Formula & Space group & Case & Method & Remark & Result & experimental value \\
\hline
lithium fluorosilicate & P-31m & keeping the Li2TiF6 lattice & LDA & - & average ε∞ 2.010; long-wavelength refractive index n∞ averaged over polarisation directions 1.418; ne − no 0.006 & - \\
K2TiRuF6 & Fm-3m & - & PBEsol+DMFT & - & maximum long-time d-shell magnetic moment in the paramagnetic phase 2.916 μ_B; maximum short-time (τ = 0) d-shell moment 2.933 μ_B & - \\
AuBi3O6 & P2/m & - & HSE & - & calculated minimum direct energy gap 2.457 eV & - \\
Cd2Hg2ZnSe5 & Cm & biaxial ε∥ = +1.5%, (001) plane & GGA-PBEsol & without LO-TO splitting & highest phonon wavenumber at q = 0 (without LO–TO splitting) 205 cm-1 & - \\
SrPdSn3 & Fmm2 & - & HSE & - & V/N 26 A^3/atom & SrPdSn3 (I4mm): volume = 25.77 Å³/atom (diffraction) \\
ScGa2AlO6 & R-3 & - & HSE & - & calculated minimum direct energy gap 5.718 eV & - \\
Au4Si & I-42m & - & r2SCAN+D3(BJ) & - & DOS within ~0.2 eV of EF 0.110 states/eV per atom & - \\
zinc(II) selenide & - & under an applied pressure of 0.5 GPa & r²SCAN & - & calculated band gap Eg 1.9 eV & ZnSe (zincblende, F-43m) at ambient pressure: band gap = 2.7 eV (298 K) \\